First-principles data

Bi<sub>2</sub>PdPt<sub>2</sub> (R-3m), ε<sub>biax</sub> = +2% in the (0001) plane, all other strains zero / HSE06 hybrid DFT / calculated VBM–CBM gap: 0.0 eV
GeMg<sub>2</sub>O<sub>8</sub>Si<sub>2</sub> (C2) / sX-LDA / calculated VBM–CBM gap: 6.1 eV
GaKSe<sub>2</sub> (C2/c) / WC / calculated VBM–CBM gap: 2.3 eV
fluorite-type Cl<sub>2</sub>Sr (Fm-3m), -1.2% (111) biaxial strain / HSE06 hybrid DFT / calculated VBM–CBM gap: 6.5 eV [experiment: unstrained Cl2Sr (Fm-3m): band gap 7.5 eV (Cl K and L2)]
Ba<sub>2</sub>O<sub>6</sub>PbSn<sub>3</sub> (P1) / DFT-LDA / calculated VBM–CBM gap: 1.2 eV
AgI<sub>6</sub>NaSn<sub>2</sub> (R3) / r2SCAN+D3(BJ) / calculated VBM–CBM gap: 2.0 eV
AlCY<sub>2</sub> (R-3m) / DFT-LDA / calculated VBM–CBM gap: 0.0 eV
As<sub>4</sub>MgSn<sub>2</sub>Zn (Pc), lattice parameters set to MgZnGe<sub>2</sub>As<sub>4</sub> values / HSE06 hybrid DFT / calculated VBM–CBM gap: 1.4 eV
BeSe<sub>2</sub>Te<sub>3</sub>Zn<sub>4</sub> (Cm), at 2 GPa / evGW0@r2SCAN / calculated VBM–CBM gap: 2.7 eV
Al<sub>2</sub>InLi<sub>3</sub>Te<sub>6</sub> (I-4) / DD-r2SCANH / calculated VBM–CBM gap: 3.1 eV
SnS2 (R-3m) / optB88-vdW / calculated VBM–CBM gap: 1.3 eV [experiment: SnS2 (CdI2 type, berndtite, P-3m1): band gap 2.2 eV]
ZnPbF6 (R-3) / HSE06 hybrid DFT / calculated VBM–CBM gap: 4.1 eV
Ge<sub>3</sub>Se<sub>3</sub>SnTe (Pm), -2.4% (001) biaxial strain / LC-ωPBE / calculated VBM–CBM gap: 4.0 eV
STe<sub>4</sub>Zn<sub>5</sub> (R3m) / HSE06 hybrid DFT / calculated VBM–CBM gap: 1.5 eV
AsB<sub>3</sub>N<sub>2</sub> (I-4m2), +2.25% uniaxial strain parallel to [110] / DD-r2SCANH / calculated VBM–CBM gap: 1.9 eV
AsB (R-3m), lattice parameters set to BP values / LDA (VWN) / calculated VBM–CBM gap: 0.3 eV [experiment: unstrained AsB (zincblende, F-43m): band gap 1.82 eV]
CuNiZr (I4mm) / HSE06 hybrid DFT / calculated VBM–CBM gap: 0.0 eV
AlGa (P-6m2) / vdW-DF3-opt1 / calculated VBM–CBM gap: 0.0 eV
Ag<sub>2</sub>CoO<sub>2</sub>S<sub>2</sub>Sr<sub>2</sub> (I4/mmm) / HSE06 hybrid DFT / calculated VBM–CBM gap: 0.0 eV
BTa<sub>2</sub> (R3m), lattice parameters set to Zr<sub>2</sub>B values / HSE06 hybrid DFT / calculated VBM–CBM gap: 0.0 eV [experiment: unstrained BTa2 (C16 (Al2Cu type), I4/mcm): band gap 0 eV (a metal, no gap)]
Ga2SeTeS (Cc) / HSE06 hybrid DFT / calculated VBM–CBM gap: 1.8 eV
Br<sub>6</sub>InRbSn (P312) / DFT (PBEsol) / calculated VBM–CBM gap: 1.9 eV
Mg<sub>2</sub>N<sub>2</sub>Ni (C2/m), ε<sub>biax</sub> = +3% in the (001) plane, all other strains zero / HSE06 hybrid DFT (remark: doubtful) / calculated VBM–CBM gap: 1.0 eV
Pb<sub>4</sub>Si<sub>3</sub>Sn<sub>5</sub> (P3m1) / HSEsol / calculated VBM–CBM gap: 0.0 eV
Al<sub>4</sub>MoNbRh<sub>2</sub> (P-4m2) / r2SCAN meta-GGA / calculated VBM–CBM gap: 0.0 eV
HfO<sub>8</sub>Sn<sub>3</sub> (C2/m) / HSE06 hybrid DFT / calculated VBM–CBM gap: 3.8 eV
FeCu2Zn4 (I4/mmm) / PBEsol+DMFT / calculated VBM–CBM gap: 0.0 eV
HgMgTe<sub>4</sub>Zn<sub>2</sub> (R3m) / HSE06 hybrid DFT / calculated VBM–CBM gap: 1.3 eV
BaNa<sub>4</sub>Sb<sub>2</sub> (R-3m) / DFT (PBEsol) / calculated VBM–CBM gap: 0.8 eV
AgInS<sub>2</sub> (P-4m2) / HSE06 hybrid DFT / calculated VBM–CBM gap: 1.4 eV [experiment: AgInS2 (phase not stated): band gap 1.9 eV]
VTaSi (P4/nmm), on the lattice of HfTaSi / optB88-vdW / calculated VBM–CBM gap: 0.0 eV
CuMo<sub>5</sub> (P4/mmm) / r2SCAN+SOC / calculated VBM–CBM gap: 0.0 eV